DFT results

* PbGeO$_{2}$ (space group P4/nmm, no. 129): vdW-DF-cx lowest optical-branch frequency at the BZ center (negative for an imaginary mode) 35.82 cm⁻¹
* TaNbW$_{2}$S$_{4}$Se$_{4}$ (space group P$\bar{6}$m2, no. 187), +0.8% (0001) biaxial strain: PBE+D3(BJ) lowest optical-branch frequency at the BZ center (negative for an imaginary mode) 14.91 cm⁻¹
* Sb₂SSeTe (space group R3m): PET-MAD-S 1.6+D3(BJ) (machine-learned potential) lowest optical-branch frequency at the BZ center (negative for an imaginary mode) 43.42 cm⁻¹
* LiF (space group Fm-3m), -0.5% biaxial strain in the (001) plane: RPBE+D3 lowest optical-branch frequency at the BZ center (negative for an imaginary mode) 235.5 cm⁻¹, relative permittivity ε$_{r}$ (electronic contribution, averaged over directions) 1.995, long-wavelength index of refraction (isotropic average) 1.413, refractive index difference n$_{e}$ − n$_{o}$ 0.004 [experiment: unstrained LiF (Fm-3m): electronic permittivity = 1.92, refractive index = 1.39 (visible spectrum)]
* TaNbC2 (space group R-3m), +2.25% uniaxial strain along [0001]: PBEsol lowest optical-branch frequency at the BZ center (negative for an imaginary mode) 94.12 cm⁻¹
* CaMgSi (space group Pnma, no. 62): PET-OMat-S+D3(BJ) (machine-learned potential) lowest optical-branch frequency at the BZ center (negative for an imaginary mode) 125.7 cm⁻¹
* Cu$_{2}$NiTe$_{3}$ (space group P$\bar{6}$m2, no. 187): SevenNet-0 (machine-learned potential) lowest optical-branch frequency at the BZ center (negative for an imaginary mode) -104.1 cm⁻¹
* In$_{2}$Al$_{3}$PAs$_{4}$ (space group Cm, no. 8): PBE lowest optical-branch frequency at the BZ center (negative for an imaginary mode) 53.05 cm⁻¹
* SrZrO$_{3}$ (space group Pm$\bar{3}$m, no. 221), in the unit cell of SrTiO$_{3}$: LAK lowest optical-branch frequency at the BZ center (negative for an imaginary mode) -134.1 cm⁻¹
* CaF2-type NiSi$_{2}$, under uniaxial strain of -1.6% in the [001] direction: PET-OMAD-S (machine-learned potential) lowest optical-branch frequency at the BZ center (negative for an imaginary mode) 310.0 cm⁻¹
* θ-TaN (space group P$\bar{6}$m2, no. 187), -0.5% (0001) biaxial strain: PBEsol lowest optical-branch frequency at the BZ center (negative for an imaginary mode) 538.2 cm⁻¹
* Sc$_{3}$BBi (space group Pm$\bar{3}$m, no. 221): MACE-MPA-0 (machine-learned potential) lowest optical-branch frequency at the BZ center (negative for an imaginary mode) 91.28 cm⁻¹